Computed values

Ga (Immm) by the learned potential PET-MAD, at its own relaxed structure and not DFT's => MLIP-relaxed volume 19.96 Å3/atom, ML-potential energy of formation for structures optimised with the same potential 0.017 eV atom⁻¹, energy relative to competing phases from a machine-learning potential at its own optimized geometries 17 meV per atom; vs lab value: Ga (Cmcm): volume 18.63 Å³/atom (220 K, diffraction)
tetragonal Zr2P (P4/nmm, tetragonal) by the learned potential PET-MAD, at its own relaxed structure and not DFT's => MLIP-relaxed volume 18.71 Å3/atom, ML-potential energy of formation for structures optimised with the same potential -1.124 eV atom⁻¹, energy relative to competing phases from a machine-learning potential at its own optimized geometries 98 meV per atom